Task: estimate the GGA-PBEsol result for Ag2PbBr4 (C2/m) (+0.75% biaxial strain in the (010) plane).
Answer: lowest optical-branch frequency at the BZ center (negative for an imaginary mode) 14.60 cm-1

Task: estimate the GGA-PBEsol result for iron monoboride (FeB) (Pnma) (fixed VB cell) (remark: without LO-TO splitting).
Answer: highest optical phonon frequency at Γ 732 cm-1

Q: What does MS-PBEl give for InNaGeO4 (I-4)?
A: The average electron effective mass is 0.42 m₀.

Q: What does HSEsol give for VTiSi (P4/nmm) (+1% [100] uniaxial strain)?
A: The volume per atom is 13.8 Å3/atom.

Task: estimate the vdW-DF-C09 result for bismuth sulfide (Bi2S3) (P-42_1c).
Answer: calculated band gap 1.16 eV
In the lab, Bi2S3 (Pnma) shows a band gap of 1.3 eV (298 K).

Q: What does GGA-PBEsol give for indium monoxide (InO) (I4/mmm) (remark: without LO-TO splitting)?
A: The highest optical phonon frequency at Γ is 514 cm-1.

Task: estimate the GGA-PBEsol result for ZnLiSeCl (R3m).
Answer: n_avg (long-wavelength limit, mean over directions) 2.142 and optical birefringence (extraordinary minus ordinary) -0.319

Task: estimate the r2SCAN+rVV10 result for TiLa2PbO6 (R-3).
Answer: volume per atom 14.7 Å3/atom

Task: estimate the GGA-PBEsol result for Cu2Sb-type manganese aluminum germanide (P4/nmm) (+1% equibiaxial strain in (110)).
Answer: calculated band gap 0.00 eV
Measurements on unstrained MnAlGe (P4/nmm) find a band gap of 0 eV (metallic, no gap).

Q: What does GGA-PBEsol give for CaMg3La2 (P4/mmm)?
A: The DOS within ~0.4 eV of EF is 0.945 states/eV per atom and the maximum zone-centre vibrational frequency of the computational cell is 205.6 cm-1.

Task: estimate the GGA-PBEsol result for Mg3AsClI2 (Pm).
Answer: average high-frequency dielectric constant 4.378 and n_avg (long-wavelength limit, mean over directions) 2.092

Q: What does HSE06 hybrid DFT give for magnesium indium telluride (MgIn2Te4) (I4/m)?
A: The lowest optical-branch frequency at the BZ center (negative for an imaginary mode) is 46.47 cm-1.